MACE-MPA-0 (machine-learned potential) run on MoNb (space group R3̄m, no. 166) finished: C11 = 285.8 GPa, C12 = 167.9 GPa, C13 = 141.7 GPa, C33 = 344.4 GPa, C44 = 8.56 GPa
DFT (LDA) run on Na₂Pt (space group P6₃/mmc, no. 194), +0.5% biaxial strain parallel to (101̄0) finished: total energy per atom referenced to zero strain = 0.183 meV per atom, mean in-plane stress σ_∥ (positive = tensile) = 0.318 GPa
PET-OMat-S (machine-learned potential) run on MgO (space group P4₂/mnm, no. 136) finished: G_H = 40.11 GPa, E_Hill = 106.8 GPa, C11 = 122.7 GPa, C12 = 89.68 GPa, C13 = 87.56 GPa, C33 = 201.2 GPa; vs experiment: MgO (Fm-3m): Young's modulus 310 GPa (ceramic, typical value); MgO (periclase, Fm-3m): shear modulus 132 GPa (298 K, polycrystalline average)
SevenNet-l3i5 (machine-learned potential) run on Li2TiF6 (space group P42/mnm), -0.5% uniaxial strain along [100] finished: average volume per atom = 11.2 Å3/atom; vs experiment: unstrained Li2TiF6 (P42/mnm): volume 10.64 Å³/atom (diffraction)
GFN1-xTB (tight binding) run on Mo₃ReS₈ (space group Pmm2, no. 25) (remark: doubtful: it relaxed to a cell whose proportions differ from the given one's by over 8%) finished: average volume per atom = 17.7 Å3/atom
DFT-PBEsol run on N₂Sr₂Zn (space group I4/mmm, no. 139), +2% biaxial strain parallel to (001) finished: total energy per atom referenced to zero strain = 5.762 meV per atom, mean in-plane stress σ_∥ (positive = tensile) = 2.611 GPa
PBE+U run on Fe₂MnO₆Rb₅ (space group I4̄2d, no. 122) finished: average volume per atom = 21.0 Å3/atom
MACE-MPA-0 (machine-learned potential) run on InS₃Sc, 2D slab (remark: without LO-TO splitting) finished: highest optical phonon frequency at Γ = 410 1/cm
MACE-MPA-0 (machine-learned potential) run on BIn₃N₄ (space group P3m1, no. 156) finished: formation energy = 0.21 eV atom⁻¹
DFT-PBEsol run on Pt6Ge2Si (space group P-6) finished: average volume per atom = 15.0 Å3/atom
EAM (force field) run on CoFe₂Ni (space group P4/mmm, no. 123), under +4.5% shear between [001] and [100] finished: total energy per atom referenced to zero strain = 8.471 meV per atom, shearing stress (τ) = 5.248 GPa
DFT-PBE run on CGe₃Si₃Sn (space group Cm, no. 8), uniaxial strain ∥ [010]: +0.75% finished: average volume per atom = 20.3 Å3/atom
DFT-r2SCAN run on vacancy-ordered double perovskite Cl₆Cs₂Ge, using the Cs₂SnCl₆ cell parameters (remark: doubtful) finished: hole conductivity effective mass (directional harmonic mean) = 2.374 m0
DFT-PBEsol run on SrPbTa2O6 (space group Fm-3m) (remark: doubtful: it includes the strain energy of another functional's geometry) finished: formation energy = -2.57 eV atom⁻¹
DFT-PBEsol run on Fe₁₂PdPt₃ (space group I4/mmm, no. 139) finished: net magnetization = 2.01 μ_B/atom
DFT-PBEsol run on ZrSi5N8 (space group R-3m) finished: computed lowest direct band-gap energy E_dir = 1.486 eV
DFT-PBEsol run on CoAl (space group C2/m), no spin finished: electronic density of states near the Fermi level (within about 0.2 eV) = 0.807 states/eV per atom
PET-OMat-S (machine-learned potential) run on AsSSe₂Tl₃ (space group Cm, no. 8) finished: average volume per atom = 30.9 Å3/atom
MACE-MPA-0 (machine-learned potential) run on CuO₂Zn (space group P3m1, no. 156) finished: C44 = 20.65 GPa, Hill-averaged Poisson ratio = 0.408, longitudinal sound velocity v_l (polycrystalline) = 5.389 km s⁻¹, polycrystalline transverse sound velocity = 2.123 km s⁻¹, θ_D from elastic constants = 312.6 K
DFT (LDA) run on WGeSi (space group Cm), +3% uniaxial strain along [010], other dimensions held finished: average nearest-neighbour interatomic distance = 2.592 angstrom, minimum first-shell distance around W = 2.551 angstrom, distance from tungsten to the furthest atom in its first coordination sphere = 2.724 angstrom
DFT-PBEsol run on CrN₆Nb₄Ta (space group P3m1, no. 156) finished: net magnetization = 0.04 μ_B/atom
AM05 run on NaVS2 (space group P-3m1) finished: average volume per atom = 17.7 Å3/atom; vs experiment: NaVS2 (R3m): volume 16.98 Å³/atom (diffraction)
WC run on BGa₂InN₄ (space group Cm, no. 8) (remark: doubtful: it includes the strain energy of another functional's geometry) finished: formation energy = -0.26 eV atom⁻¹
DFT-PBE run on AuInSeTe (space group R3m), +1.6% uniaxial strain along [0001] finished: average volume per atom = 32.7 Å3/atom
MACE-MPA-0 (machine-learned potential) run on CdMg₆S₇ (space group R3̄m, no. 166) finished: C44 = 39.28 GPa
GFN1-xTB (tight binding) run on GeSi₆Sn (space group R3m, no. 160), +1.2% biaxial strain parallel to (0001) finished: total energy per atom referenced to zero strain = 3.114 meV per atom, mean in-plane stress σ_∥ (positive = tensile) = 1.805 GPa
DFT-r2SCAN run on AgLi₃ (space group Fm3̄m, no. 225), +2.4% biaxial strain parallel to (001) finished: lowest q = 0 optical phonon frequency ν_opt (minus sign if imaginary) = 162.0 1/cm
DFT-PBEsol run on CdS₂Sn, 2D slab, using the SnCdSe₂ cell parameters finished: hole conductivity effective mass (directional harmonic mean) = 0.607 m0
DFT-PBE run on TiFe2Rh2Pt3 (space group Ibam) finished: formation energy = -0.39 eV atom⁻¹
PBE+SOC run on Al₃In (space group Pm3̄m, no. 221) finished: electronic density of states near the Fermi level (within about 0.2 eV) = 0.467 states/eV per atom, average Fermi velocity = 12.18 10⁵ m/s
GFN1-xTB (tight binding) run on CoNi₂PtSi₄ (space group Pm, no. 6), +2% (010) biaxial strain, out-of-plane dimension fixed (remark: doubtful: it relaxed to a cell whose proportions differ from the given one's by over 8%) finished: total energy per atom referenced to zero strain = 9.411 meV per atom, mean in-plane stress σ_∥ (positive = tensile) = 5.031 GPa
DFT-PBE run on Ag (space group Fm-3m) finished: electronic density of states near the Fermi level (within about 0.2 eV) = 0.270 states/eV per atom, average Fermi velocity = 14.20 10⁵ m/s, G_H = 25.71 GPa, E_Hill = 70.21 GPa, C11 = 101.0 GPa, C12 = 79.91 GPa; vs experiment: shear modulus 28.6 GPa, Young's modulus 76 GPa (fcc), C11 124 GPa (single crystal, 300 K), C12 89.7 GPa (single crystal, 293 K, isothermal)